First-principles data

When a L10 FeNi(110) slab (space group P4/mmm) (3.6 Å film) is calculated with PBEsol, the D(E) averaged from about 0.2 eV below to about 0.2 eV above E_F is 1.066 states/eV per atom, the spin polarization around the Fermi energy is -68.68 % and the largest single-site spin moment (m_max) is 2.923 Bohr magnetons.
When hexagonal tantalum diboride is calculated with r2SCAN, the lattice parameter a is 3.094 angstrom and the unit-cell edge length c is 3.308 angstrom. When it is measured, a = 3.098 Å (hexagonal).
We ran rSCAN on a sheet of boron phosphide (space group P63/mmc) (3 layers) and found that its ionization potential (IP) is 5.4 eV.
When a neutral Si antisite on the N site in chalcopyrite magnesium silicon nitride (space group I-42d) (32-atom cell, from the pure elements) is calculated with PBEsol, the formation energy is 7.7 eV.
When a GaInP2(100) slab (space group Pmn21) (6.0 Å film) is calculated with PBEsol, the EA is 4.5 eV.
When the (0001) surface of C40 NbSi2 (space group P6422) (4.4 Å film) is calculated with LDA, the D(E) averaged from about 0.2 eV below to about 0.2 eV above E_F is 0.619 states/eV per atom.
When a substitutional Bi impurity at the Pb site in PbCa3F8 (space group P4/mmm) (1 in 4) is calculated with PBE, the ΔE_sub is 2.5 eV.
We ran SevenNet-0 (machine-learned potential) on a substitutional Al impurity at the Si site in Mg3Ca2Si (space group R-3m) (1 in 4) and found that its ΔE_sub is 0.2 eV.
When FeCo (space group Pm-3m) is calculated with PBEsol, the atomic volume is 11 A^3/atom. Measurements on FeCo (Pm-3m) find a volume of 11.66 Å³/atom (diffraction).
We ran rev-vdW-DF2 on 1T-titanium diselenide and found that its atomic volume is 22 A^3/atom. Measurements on it find a volume of 21.60 Å³/atom (diffraction).
We ran PBEsol on Sn2CdCl6 (space group P-31m) and found that its harmonic mean of the directional hole effective masses is 0.684 m₀, its shear modulus (VRH average) is 9.14 GPa, its polycrystalline Young's modulus (Hill) is 25.41 GPa, its elastic constant C11 is 48.45 GPa, its elastic constant C12 is 36.42 GPa and its elastic constant C13 is 33.67 GPa.
When a C49 hafnium digermanide(001) slab (9.4 Å film) is calculated with PBEsol, the D(E) averaged from about 0.2 eV below to about 0.2 eV above E_F is 0.345 states/eV per atom.
We ran RPBE on a NbTiO4(010) slab (space group Cmmm) (10.1 Å film) and found that its work function Φ is 3.9 eV.
When a neutral missing Ge atom in germanium(IV) nitride (space group I-43d) (28-atom cell, Ge-rich) is calculated with PBE, the formation energy is 7.5 eV.
When a neutral Y antisite on the Sn site in cubic Sn3Y (32-atom cell, Y-rich) is calculated with PBEsol (remark: doubtful), the formation energy is -1.3 eV.
When Al2Ga2InPAs4 (space group Cm) is calculated with PBE, the E_f is -0.4 eV per atom.